Computed values

Within PBEsol, InHBr [Immm] is found to have a static dielectric constant of 22.
BaSi2 (barium silicide) [P63mc] was studied in r²SCAN, where its cell volume per atom equals 27 A^3/atom. Measurements on BaSi2 (P-3m1) find a volume of 25.20 Å³/atom (diffraction).
Cd2HgSeTe2 [P1] was studied in evGW0@r²SCAN, where its calculated bandgap energy equals 0.7 eV.
Ti2Ta4CN5 [P3m1] was studied in PBEsol+DMFT, where its largest screened d-shell local moment in the paramagnetic phase equals 0.246 μ_B, its largest instantaneous d-shell magnetic moment equals 1.458 μ_B and its quasiparticle mass enhancement equals 1.198.
Within HSE03, PdRh3 [P-6m2] is found to have a calculated bandgap energy of 0.0 eV.
Sc4HfTiCo6 [I4/mmm] was studied in SevenNet-0 (machine-learned potential), where its elastic constant C11 equals 164.4 GPa, its elastic constant C12 equals 100.3 GPa, its elastic constant C13 equals 102.5 GPa, its elastic constant C33 equals 161.2 GPa and its elastic constant C44 equals -0.40 GPa.
Within r²SCAN, AuBiO2 [C2/m] (remark: without LO-TO splitting) is found to have an ω_max(Γ) of 654 cm⁻¹.
Within r²SCAN+D3(BJ), In3GaSe3S [Cm] (at a pressure of 4 GPa) is found to have a lowest q = 0 optical phonon frequency ν_opt (minus sign if imaginary) of 45.17 cm⁻¹.
Within PET-OMAD-S (machine-learned potential), Mg3BN3 (magnesium boronitride) [P4/mmm] (at a pressure of 10 GPa) is found to have a bulk elastic modulus of 162 GPa.
Within SevenNet-0 (machine-learned potential), MnNi7 [Fm-3m] is found to have a lowest q = 0 optical phonon frequency ν_opt (minus sign if imaginary) of 141.5 cm⁻¹.
SnTe2 [P-3m1] was studied in PBEsol, where its near-Fermi-level density of states (DOS, window half-width ≈ 0.2 eV) equals 0.633 states/eV per atom and its Fermi-surface average of vF equals 8.560 10⁵ m/s.
BaIrPdO6 [P312] was studied in HSE06, where its maximum local spin moment equals 1.324 μ_B.
Within MACE-MPA-0 (machine-learned potential), V2Cr3 [I4/mmm] (-1% (110) biaxial strain) is found to have a lowest q = 0 optical phonon frequency ν_opt (minus sign if imaginary) of 133.0 cm⁻¹.
ZrSeTe [P-3m1] was studied in rVV10, where its near-Fermi-level density of states (DOS, window half-width ≈ 0.2 eV) equals 0.284 states/eV per atom.
RhPtZnIn [Pmmm] was studied in HSE06, where its cell volume per atom equals 15 A^3/atom.
GeSbO2I [I4mm] was studied in SevenNet-0 (machine-learned potential), where its formation energy from the elements equals -1.0 eV atom⁻¹.
InBi5S2Se2Te5 [Cm] was studied in r²SCAN+D3(BJ), where its mean bond length at the Bi site for 6-fold coordination equals 3.039 Å and its mean bond length at the In site for 6-fold coordination equals 2.901 Å.
MgS (magnesium monosulfide) [F-43m] was studied in PET-MAD-S 1.6 (machine-learned potential), where its cell volume per atom equals 23 A^3/atom. Measurements on MgS (Fm-3m) find a volume of 17.61 Å³/atom (diffraction).
Within PBEsol, MgSi [Pnma] is found to have a resistivity ρ at 300 K of 40 μΩ·cm.
Within MACE-MPA-0 (machine-learned potential), Ba2VO4 [I4/mmm] (+3% biaxial strain in the (100) plane) is found to have a cell volume per atom of 16 A^3/atom.
Within vdW-DF2, AlBNP [Pmc21] is found to have a cell volume per atom of 12 A^3/atom.
Within LDA, TiVRhPt [Pmmm] is found to have a cell volume per atom of 14 A^3/atom.
Ag2NaTa3O9 [P-3m1] was studied in MACE-MPA-0+D3(BJ) (machine-learned potential), where its lowest q = 0 optical phonon frequency ν_opt (minus sign if imaginary) equals -50.39 cm⁻¹.
CoS (cobaltous sulfide) [P4/nmm] was studied in PBEsol+SOC, where its net spin moment equals 0.2 Bohr magnetons per atom.